compound; symmetry; system; observed; functional; remark; calculated band-gap energy [eV]
half-Heusler TaFeSb; F-43m; +1% biaxial strain in the (001) plane, other dimensions held; unstrained TaFeSb (F-43m): band gap = 0.53 eV (room-temperature FTIR reflectance); DFT-PBEsol; -; 0.83
tetragonal Pt8Bi2Te; No. 123; -; -; DFT (LDA); -; 0.00
orthorhombic Hf2ZrNbO8; No. 25; -; -; SCAN; -; 0.00
orthorhombic Ti4WN5; No. 71; -; -; rev-vdW-DF2; -; 0.00
cubic Fe2RuGa; No. 225; -; -; DFT-PBE; -; 0.00
monoclinic PtNi3; No. 12; NSP calculation; -; PW91; -; 0.00
trigonal GeSi2C3; No. 156; same cell size and shape as SnSi2C3; -; DFT-PBE; -; 1.90
orthorhombic SbSe2F; No. 38; -; -; DFT-PBEsol; -; 0.00
rhombohedral ordered Ge0.5Si2.5N4; No. 166; -; -; GFN1-xTB (tight binding); -; 2.12
tetragonal ordered Hf0.5Zr0.5O2; No. 115; -; -; B3LYP; -; 6.21
SiPb; P63mc; at 2 GPa; -; DFT-PBEsol; -; 0.00
orthorhombic In2GaAsSb2; No. 31; uniaxial strain ∥ [100]: -1.2%; -; DFT (LDA); -; 0.00
monoclinic ordered Ge0.25Si0.75O2; No. 5; ε_biax = +1.6% in the (001) plane, all other strains zero; -; DFT-r2SCAN; -; 5.49
MgGeN2; P3m1; -; MgGeN2 (Pna21): band gap = 4.28 eV (film, optical transmittance); WC; doubtful: the gap is so narrow that the bands may be crossed or inverted; 0.12
monoclinic Ge5Si9; No. 8; [001], [010] shear strain component = +2.4%; -; DFT-PBE; -; 0.45
rhombohedral ordered Sn0.2Si0.8C; No. 160; uniaxial strain ∥ [11-20]: +1.5%; -; DFT-r2SCAN; -; 1.23
trigonal ordered Cd0.5Zn0.5Se; No. 156; -; Cd0.5Zn0.5Se (alloy, F-43m): band gap = 2.1 eV (experimental value quoted from Adachi's 2009 compilation); HSE06@PBE; -; 1.60
rhombohedral Zr2Ta3N5; No. 166; -; -; HSE03; -; 0.00
Ta2NbN3; Cm; -2.4% biaxial strain in the (001) plane; -; DFT-PBE; -; 0.00
orthorhombic Mg2TlAlCl8; No. 65; P = 2 GPa; -; PBE+D3; -; 1.73
ilmenite-type MnSnO3; -; -; -; DFT-HSE06; -; 2.39
trigonal InGaAlN3; No. 156; uniaxial strain ∥ [11-20]: +1.2%; -; DFT-PBEsol; -; 0.70
AgCuIn2Se4; C2; -; AgCuIn2Se4 (alloy, I-42d): band gap = 1.09 eV (film, 300 K, optical transmission); DFT-PBE; -; 0.00
CaNi2Si; P63/mmc; -; -; revPBE; -; 0.00
SnZnO2; P4mm; -; -; HSE06@PBE; -; 2.23
Ba4HgSnS6; P-3m1; -; -; DFT-PBE; doubtful; 0.91
tetragonal Sr2ZnN2; No. 139; biaxial ε_∥ = +2%, (001) plane; -; GLLB-SC; -; 2.44
nitratine (NaNO3); R-3c; +1.5% biaxial strain in the (0001) plane, other dimensions held; -; HSE06@PBE; -; 5.20
HfZrSi2O8; Amm2; -; -; DFT-HSE06; -; 4.64
rhombohedral K2CdSe2O6; No. 166; biaxial ε_∥ = -1%, (0001) plane; unstrained K2CdSe2O6 (R-3m): band gap = 4.77 eV (powder, UV-vis diffuse reflectance); HSE06@PBE; -; 5.20
trigonal ScYO3; No. 156; P = 10 GPa; ScYO3 (amorphous): band gap = 6.0 eV (film); DFT-PBE; -; 3.77
hexagonal Lu3NiGa5; No. 189; uniaxial strain ∥ [0001]: +1%; -; DFT (LDA); -; 0.00